Calculated properties

formula; symmetry; theory; remark; result; measured
FeCoLiF6; P321; r²SCAN+U; -; "theoretical density 3.97 g cm⁻³; formation energy with respect to competing phases 11 meV/atom"; -
BiSrO2Cl; P21/m; QSGW; -; theoretical E_gap 6.52 eV; BiSrO2Cl (Cmcm): band gap 3.5 eV (powder)
AlBS3; P61; r2SCAN; -; ε_elec from r2SCAN 5.55; -
parakeldyshite (ZrNa2Si2O7); -; HSE06; -; theoretical E_gap 6.51 eV; -
SnAgY; P63mc; the RPA on formation and cohesion (on PBEsol's orbitals); from white Sn; E_f (RPA) -0.71 eV per atom; -
Cs2PdI6; I4/mmm; PBE; -; net magnetic moment μ 0.00 μB/atom; -
Mo3Fe2Ca2O9; Cm; r²SCAN+U; -; mean atomic volume 11.5 A^3/atom; -
CoAgCsF6; P41; a study of an altermagnet's splitting in HSE06 (with r²SCAN's k-mesh correction); from a coarse k-mesh; HSE06 mean altermagnetic band splitting 0.041 eV; -
Cu4Mg5S7; P-3m1; r2SCAN; -; heat of formation -1.10 eV per atom; -
Al2NiCo; Fm-3m; r2SCAN; -; net magnetic moment μ 0.30 μB/atom; -
W2NaO6; P4/mmm; PBE; -; mean atomic volume 12.8 A^3/atom; -
NbGaSr2O6; I4/m; HSE06; -; theoretical E_gap 4.96 eV; band gap 3.8 eV (powder, diffuse reflectance)